DFT results

With BEEF-vdW, we obtain for β-ruthenium tetraphosphide a V/N of 15.9 Å3/atom. In the lab, it shows a volume of 15.44 Å³/atom (diffraction). Calculations on monoclinic Zn2MoO4(SeO3) (space group P2_1) with DFT-LDA yield a V/N of 13.1 Å3/atom. When it is measured, the volume is 13.87 Å³/atom (293 K, diffraction). With RPBE, we obtain for orthorhombic beryllium aluminate (space group Pnma) a V/N of 8.6 Å3/atom. In experiments on it, the volume is 8.14 Å³/atom (diffraction). Calculations on tetragonal potassium bifluoride with BLYP yield a highest zone-center phonon frequency with LO-TO splitting of 1656 1/cm. With BEEF-vdW, we obtain for B2 MgAg (space group Pm-3m) an elastic tensor component C33 of 75.0 GPa, an elastic tensor component C44 of 43.4 GPa and an elastic tensor component C66 of 43.4 GPa. Experiment gives it a C44 of 47.5 GPa (at 300 K, by ultrasonic pulse-echo, on a single crystal). Calculations on beta-gallium(II) sulfide (space group P6_3/mmc) with BEEF-vdW, Reuss's bound, as under hydrostatic pressure yield a bulk modulus B of 20 GPa. Measurements on GaS (P63/mmc) find a bulk modulus of 37 GPa. Calculations on Li2In2SiS6 (space group Cc) with revPBE yield a V/N of 24.1 Å3/atom. As measured, Li2In2SiS6 (Cc) has a volume of 21.87 Å³/atom (296 K, diffraction). Calculations on hexagonal ordered Mg0.75Cd0.25 (space group P6_3/mmc) with HSE06+D3 yield a V/N of 20.3 Å3/atom. Calculations on corundum (alumina) with PBE0 yield a computed bandgap of 8.91 eV. Experiment gives it a band gap of 8.8 eV (α (sapphire)). Calculations on cubic TiNiSb (space group F-43m) with AM05 yield a m_spin(Ti) of 0.00 Bohr magnetons. Calculations on jeppeite (potassium hexatitanate) (space group C2/m) with B3LYP yield a computed bandgap of 4.71 eV. Measurements on it find a band gap of 3.5 eV (powder). With rVV10, we obtain for Tl2Cu2SnS4 (space group Ibam) a V/N of 23.6 Å3/atom. Experimentally, it has a volume of 22.58 Å³/atom (175 K, diffraction). Calculations on rhodochrosite (MnCO3) (space group R-3c) with PBE0 yield a formation enthalpy of -1.75 eV/atom. In experiments on MnCO3 (R-3c), the formation enthalpy is -882.8 kJ/mol (powder, 298 K, precipitated solid). With revPBE+D3, we obtain for C40 CrSi2 (space group P6222) a computed bandgap of 0.39 eV. Experimentally, CrSi2 (P6222) has a band gap of 0.35 eV (C40, thermal gap, resistivity and Hall effect). With OFR2, we obtain for L21 Ni2VGa a net spin moment of 0.00 μB per atom. With PBE0, we obtain for orthorhombic Cs2CdSn3Se8 (space group P2_12_12_1) a formation enthalpy of -0.78 eV/atom. Calculations on ilmenite iron(II) titanate (space group R-3) with BEEF-vdW yield a lattice constant a of 5.101 Å and a c-axis lattice parameter of 14.274 Å. Experimentally, it has a = 5.09, c = 14.07 Å (ilmenite). Calculations on Ni2MnGa (space group Fm-3m) with MS2 yield a lattice constant a of 5.756 Å. Experiment gives Ni2MnGa (Fm-3m) a = 5.822 Å (L2_1, high-temperature cubic austenite). With revTPSS, we obtain for niningerite (magnesium sulfide) a zone-center transverse-optic mode frequency ωTO of 239 1/cm. Experimentally, it has a zone-centre TO phonon of 251 cm⁻¹ (NaCl type). Calculations on ZrPd (space group Cmcm) with optB86b-vdW yield a V/N of 18.8 Å3/atom. Calculations on CsSbSe2 (space group P21/c) with r2SCAN0 yield a formation enthalpy of -0.87 eV/atom. Calculations on defect chalcopyrite mercury gallium selenide with r2SCAN+D3 yield a formation enthalpy of -0.60 eV/atom. With r2SCAN0, we obtain for D022 VPt3 a lattice constant a of 3.888 Å and a c-axis lattice parameter of 7.859 Å. Experiment gives it a = 3.846, c = 7.796 Å. With r2SCAN0, we obtain for cubic potassium iodide (space group Fm-3m) (geometry from r2SCAN plus rVV10 nonlocal correlation) a computed minimum direct band gap of 6.06 eV. As measured, it has an optical gap of 5.8 eV (lowest absorption peak).